With WC, we obtain for Nb<sub>2</sub>AgCo<sub>3</sub> (R-3m) a calculated band gap of 0.0 eV. With DFT-HSE06, we obtain for Ti<sub>10</sub>ON (P-1) (-1% uniaxial strain along [001]) a calculated band gap of 0.0 eV. Calculations on BiN<sub>2</sub>F<sub>5</sub> (Immm) with rev-vdW-DF2 yield an electron effective mass of 1.62 m_e. With SOGGA, we obtain for BaSrAu<sub>3</sub> (Amm2) a density of states within about 0.2 eV of the Fermi level of 0.465 states/eV per atom. With DFT-HSE06, we obtain for Au<sub>2</sub>GaSn<sub>2</sub> (Cmc2<sub>1</sub>) (+2.4% uniaxial strain along [010]) a calculated band gap of 0.0 eV. With PET-OMAD-S (machine-learned potential), we obtain for TaMo<sub>3</sub> (Immm) (-1% uniaxial strain along [001]) a volume of 16 Å³/atom. With GW (G₀W₀@PBE), we obtain for Li<sub>2</sub>SrNb<sub>2</sub>O<sub>7</sub> (I4/mmm) (+0.5% biaxial strain in the (001) plane) a calculated band gap of 3.0 eV. With DFT-r2SCAN, we obtain for Ir3PtMn (R3m) (at 2.5 GPa) a density of states within about 0.2 eV of the Fermi level of 0.955 states/eV per atom, a spin polarisation near the Fermi level of 8.77 % and a largest spin moment on one atom of 3.591 μB. Calculations on ZrCuAl (Imma) with MACE-MPA-0 (machine-learned potential) yield a volume of 16 Å³/atom. With WC, we obtain for SrIn<sub>4</sub>As<sub>2</sub> (C2/m) a density of states within about 0.2 eV of the Fermi level of 0.385 states/eV per atom. Calculations on Sc5RhZn4 (P4/mmm) with OFR2 yield a density of states within about 0.2 eV of the Fermi level of 0.773 states/eV per atom. With PET-OMAD-S (machine-learned potential), we obtain for La<sub>3</sub>Cu<sub>3</sub>Bi<sub>4</sub> (I-43d) (+2% uniaxial strain along [110]) an energy relative to the unstrained cell of 2.491 meV/atom and a uniaxial stress, positive in tension of 1.608 GPa. With DFT-PBEsol, we obtain for LaNiO3 (R-3c) (+1.2% uniaxial strain along [1-100]) a volume of 11 Å³/atom. Experimentally, unstrained LaNiO3 (R-3c) has a volume of 11.30 Å³/atom (diffraction). With DFT-r2SCAN, we obtain for Fe<sub>3</sub>CoPt<sub>2</sub> (P2/m) (-3.6% biaxial strain in the (010) plane, other dimensions held) a magnetic moment of 1.9 μB/atom. With DFT-r2SCAN, we obtain for Ti3Sn2N5 (C2/m) (-2% biaxial strain in the (010) plane) a density of states within about 0.2 eV of the Fermi level of 0.428 states/eV per atom, an energy relative to the unstrained cell of 8.520 meV/atom and a mean in-plane stress, positive in tension of -5.761 GPa. With vdW-DF2, we obtain for TiNi<sub>7</sub> (P-6m2) a density of states within about 0.2 eV of the Fermi level of 1.494 states/eV per atom, a spin polarisation near the Fermi level of -43.64 % and a largest spin moment on one atom of 0.277 μB.